First-principles data

RhIrPt2 (P4mm); r2SCAN; formation energy 0.0 eV/atom
Ta2Fe3Pt4 (C2/m); r2SCAN; states at the Fermi level 0.52 per eV per atom
CuAu6Ge (I4/mmm); r2SCAN; electrons per atom (filled shells, Ge 4p) 3.0; band centre from the Fermi level (filled shells, Ge 4p) -4.52 eV
Tl2AgAlCl6 (P-3m1); r2SCAN+rVV10; mean Bader charge (Tl) 0.79 e; mean Bader charge (Ag) 0.61 e; mean Bader charge (Al) 2.47 e; mean Bader charge (Cl) -0.78 e
UOICl (R3m); r2SCAN+rVV10; net magnetic moment 0.5 μB/atom
ZrH2S (R3m); HSE06; theoretical least direct gap 0.96 eV; theoretical band gap with spin-orbit coupling 0.75 eV
RbFeOsO6 (P312); r2SCAN+U; mean Bader basin volume (Rb) 27.3 Å³; mean Bader basin volume (Fe) 7.8 Å³; mean Bader basin volume (Os) 9.1 Å³; mean Bader basin volume (O) 15.8 Å³
HfTiGe2Sb2 (P4mm); r2SCAN; electrons per atom (filled shells, Hf 5d) 3.2; band centre from the Fermi level (filled shells, Hf 5d) -2.40 eV; electrons per atom (filled shells, Ti 3d) 3.0; band centre from the Fermi level (filled shells, Ti 3d) -1.55 eV; electrons per atom (filled shells, Ge 4s) 1.4; band centre from the Fermi level (filled shells, Ge 4s) -8.55 eV
C12H12CuN4O4 (C2/c); r2SCAN+rVV10 shifted to the HSE06 gap; onset of direct absorption at 1 per μm 3.09 eV; theoretical onset above band gap 0.00 eV; onset of direct absorption at 10 per μm 4.91 eV; direct absorption at 589 nm 0.00 per μm; efficiency of an ideal solar cell 0.5 μm thick by direct absorption 3.0 %
La3HfN4 (Cmmm); r2SCAN; unscreened plasma energy of free electrons 3.98 eV; least unscreened plasma energy over polarisations 3.77 eV; lowest plasmon 1.33 eV; width of clear window above plasmon 0.01 eV; sunlight absorbed by an opaque piece 64 %; daylight through a 10 nm film 68 %
calcium orthovanadate (C2/m); r2SCAN + SOC; valence spin splitting 0.00 meV; valence spin splitting coefficient α 0.00 eV Å; conduction spin splitting 0.00 meV; conduction spin splitting coefficient α 0.00 eV Å
FeIr5In4 (P4/mmm); r2SCAN; electrons per atom (filled shells, In 5p) 2.1; band centre from the Fermi level (filled shells, In 5p) -4.56 eV
V4Fe (C2/m); r2SCAN; states at the Fermi level 0.85 per eV per atom
NiBSe3 (C2/m); r2SCAN+rVV10; elastic constant (C11) 189 GPa; elastic constant (C12) 52.7 GPa; elastic constant (C13) 15.4 GPa; elastic constant (C22) 187 GPa; elastic constant (C23) 14.8 GPa; elastic constant (C33) 37.2 GPa
LaCoAsO6 (C2); r2SCAN+U; elastic constant (C44) 57.6 GPa; elastic constant (C55) 61.4 GPa; elastic constant (C66) 79.8 GPa; elastic constant (C15) 31.2 GPa; elastic constant (C25) -31.7 GPa; elastic constant (C35) 2.4 GPa
ordered MgTe0.75S0.25 (Pmn2_1); r2SCAN+rVV10; bulk over shear modulus 3.04; longitudinal sound speed 4.21 km/s; transverse sound speed 2.01 km/s; mean sound speed 2.26 km/s; Debye temperature 216 K; minimum lattice thermal conductivity 0.47 W/(m K)
Sc2NTe (R-3m); r2SCAN; elastic constant (C11) 197 GPa; elastic constant (C12) 65.2 GPa; elastic constant (C13) 74.7 GPa; elastic constant (C33) 217 GPa; elastic constant (C44) 75.0 GPa; elastic constant (C14) 4.8 GPa
C30H30Gd2N2O16 (P-1); r2SCAN+rVV10; field gradient Vzz (N) -7.26 ×10²¹ V/m²; field gradient's asymmetry (N) 0.13; quadrupole coupling size (N) 3.59 MHz; highest NQR line (N) 2.81 MHz; field gradient Vzz (Gd) -5.18 ×10²¹ V/m²; field gradient's asymmetry (Gd) 0.95
Ba5P5I3 (C2/m); r2SCAN+rVV10; volume 35 Å³/atom; vs experimental value: volume = 35.28 Å³/atom (diffraction)
lithium hexafluoromanganate(IV) (P-3m1); r2SCAN+U; bulk over shear modulus 1.58; longitudinal sound speed 5.48 km/s; transverse sound speed 3.21 km/s; mean sound speed 3.56 km/s; Debye temperature 491 K; minimum lattice thermal conductivity 1.4 W/(m K)
InSn4As5 (R3m); r2SCAN + SOC; valence spin splitting 45 meV; conduction spin splitting 0.00 meV; conduction spin splitting coefficient α 0.13 eV Å
BaMgAu2Ga (I-4m2); r2SCAN; colour CIELAB (L*) 84; colour CIELAB (a*) 0.00; colour CIELAB (b*) 13; colour CIELAB (C*) 13
MgInGa2 (Cmcm); r2SCAN; volume 21 Å³/atom
ordered Bi2Se0.5S2.5 (C2/m); r2SCAN+rVV10; elastic constant (C11) 83.5 GPa; elastic constant (C12) 17.8 GPa; elastic constant (C13) 17.8 GPa; elastic constant (C22) 93.7 GPa; elastic constant (C23) 32.2 GPa; elastic constant (C33) 45.8 GPa
Ba2(ClO2)4·7H2O (C2/c); r2SCAN+rVV10; bulk modulus 32 GPa
C8H21Cl2NOPdS2 (P-1); r2SCAN+rVV10; electron mass (at 12° from [011]) 17 m_e; electron mass (at 4° from [01−1]) 40 m_e
BaNiCuSb2 (I-4m2); r2SCAN; volume 23 Å³/atom
Ba3Sn2Bi2 (C2/m); r2SCAN+rVV10; wavelength (dip in reflectance) 420 nm; reflectance (dip in reflectance) 40 %
IrCuZn2 (I4/mmm); r2SCAN; states at the Fermi level per eV per atom of its element (Ir 5d) 0.38; states at the Fermi level per eV per atom of its element (Cu 3d) 0.067; states at the Fermi level per eV per atom of its element (Zn 3d) 0.011
TaFe2Ru (F-43m); r2SCAN + SOC; spin magnetisation 1.05 T
C12H8Cu2N4S3 (P2/c); r2SCAN+rVV10; bulk modulus 16 GPa
Ba2TeSe (R3m); r2SCAN+rVV10; electrons per atom (filled shells, Se 4p) 5.5; band centre from the valence band top (filled shells, Se 4p) -1.11 eV